Simulation summary

Within r²SCAN, V₃Zn [Pm-3n, cubic] is found to have a volume per atom of 14 Å³/atom.
Rh2Ir3 [I4/mmm] was studied in r²SCAN, where its volume per atom equals 14 Å³/atom.
Within r²SCAN, HoCu₄Be [P-6m2, hexagonal] is found to have a volume per atom of 14 Å³/atom.
Within r2SCAN+D4, BiSbS3 [Pnma] is found to have a volume per atom of 25 Å³/atom.
NdZnSbO [P4/nmm, tetragonal] was studied in HSE, where its volume per atom equals 21 Å³/atom.
Within r²SCAN, Er₃Mg₄ [I4/mmm, tetragonal] is found to have a volume per atom of 26 Å³/atom.
As measured, TaN (P6/mmm) has a volume of 11.28 Å³/atom (diffraction). δ-TaN [Fm-3m] was studied in r²SCAN, where its volume per atom equals 11 Å³/atom.
La7TmNb24O72 [Cm] (no spin) was studied in r²SCAN, where its volume per atom equals 14 Å³/atom.
Mn2As3O6Br [P2/c] was studied in r2SCAN+U+rVV10, where its volume per atom equals 16 Å³/atom.
Within r²SCAN, Y₃C [Immm, orthorhombic] is found to have a volume per atom of 26 Å³/atom.
Y₂AgSe [Cmcm, orthorhombic] was studied in r²SCAN, where its volume per atom equals 25 Å³/atom.
Sc₂MgO [R-3m, rhombohedral] was studied in r²SCAN, where its volume per atom equals 17 Å³/atom.
PaNi₄Pt [F-43m, cubic] was studied in r²SCAN, where its volume per atom equals 14 Å³/atom.
Within r2SCAN+U, CoPt3O6 [Cmmm] is found to have a volume per atom of 11 Å³/atom.
Within r²SCAN, Cu₄FeSe₄ [I-42m, tetragonal] is found to have a volume per atom of 19 Å³/atom.
Within r²SCAN, Cu₂ZnSnSeS₃ [Cm, monoclinic] is found to have a volume per atom of 21 Å³/atom.